Simulation summary

- Cd2Hg2SeS2Te (Pm): PBEsol formation energy -0.36 eV/atom
- orthorhombic CsPbBr3 (Pnma): r²SCAN formation energy -1.62 eV/atom
- monoclinic La2LuY3Bi6 intermetallic (C2/m): r2SCAN+SOC formation energy -1.13 eV/atom
- AgLiCdO2 (P3m1): MACE-MPA-0 (machine-learned potential) formation energy -0.91 eV/atom
- In3PTe2 (I4/mmm): WC (remark: doubtful: it includes the strain energy of another functional's geometry) formation energy -0.18 eV/atom
- triclinic Al4 Br4 S2 Se1 Te1 (P1): MACE-MPA-0+D3(BJ) (machine-learned potential) formation energy -1.11 eV/atom
- SnPtTe4 (P2/m): LDA formation energy -0.17 eV/atom
- tetragonal Zr3SnO8 (zirconium tin oxide) (I-42m): r²SCAN formation energy -3.22 eV/atom
- Zn4HgSeTe4 (I-4): MS0 (remark: doubtful: it includes the strain energy of another functional's geometry) formation energy -0.44 eV/atom
- rhombohedral In5 N4 P1 (R3m): r2SCAN-L (remark: doubtful: it includes the strain energy of another functional's geometry) formation energy -0.04 eV/atom
- MgMnNi4Au2N2 (I4/mmm): LDA (remark: not the ground state; doubtful: it includes the strain energy of another functional's geometry) formation energy -0.37 eV/atom
- orthorhombic Pd5Zn intermetallic (Cmmm): HSE06 formation energy -0.33 eV/atom
- orthorhombic ordered GaAs0.4Sb0.6 (Imm2): r²SCAN formation energy -0.30 eV/atom
- monoclinic BaCaPtO3 (barium calcium platinum oxide) (C2/m): HSE06 formation energy -2.09 eV/atom
- tetragonal strontium orthoplumbate (I4/mmm): MACE-MPA-0 (machine-learned potential) formation energy -2.12 eV/atom; vs measured: Sr2PbO4 (Pbam): formation enthalpy = -1565 kJ/mol (powder, 298.15 K, isoperibol solution calorimetry in 6M HCl)
- Li5Cl4F (R-3m): HSE06 formation energy -2.10 eV/atom
- monoclinic C4 Ge1 Pb5 (Cm): SG4 (remark: doubtful: it includes the strain energy of another functional's geometry) formation energy 1.33 eV/atom
- trigonal Ag2LaAs2 (silver lanthanum arsenide) (P-3m1): HSE06 formation energy -0.66 eV/atom
- tetragonal NbRh3Ga2 intermetallic (P4/mmm): LAK (remark: doubtful: it includes the strain energy of another functional's geometry) formation energy -0.64 eV/atom
- cubic barium aluminum tantalate (Fm-3m): LDA (remark: doubtful: it includes the strain energy of another functional's geometry) formation energy -3.57 eV/atom
- monoclinic CaCuBiTe3 (calcium copper bismuth telluride) (P2_1/m): r²SCAN formation energy -0.69 eV/atom
- monoclinic Y2IrGa3 intermetallic (Cm): WC (remark: doubtful: it includes the strain energy of another functional's geometry) formation energy -0.78 eV/atom
- RhSn2 (Fm-3m): HSE06 formation energy -0.55 eV/atom
- orthorhombic BaPbHf2O6 (barium lead hafnium oxide) (Imm2): PBEsol formation energy -3.06 eV/atom